{"compound": "ZnS", "space_group": "P3m1", "system": "at 6 GPa", "expt.": "ZnS (8-layer polytype, P63mc) at ambient pressure: volume 19.71 Å³/atom (diffraction)", "method": "Stillinger-Weber (force field)", "volume [Å³ per atom]": 19}